Benchmark for CH2ClI (Pna21)

Volume: calculated: r2SCAN+rVV10 19.32 Å³/atom; rVV10 19.2 Å³/atom; PET-OMat-S+D3(BJ) (machine-learned potential) 19.31 Å³/atom; PET-MAD-S 1.6+D3(BJ) (machine-learned potential) 19.77 Å³/atom; HSE06+D3(BJ) 19.47 Å³/atom; HSE06+D3 21.2 Å³/atom; r2SCAN+D3(BJ) 19.79 Å³/atom | lab: 20.71 Å³/atom (180 K, diffraction)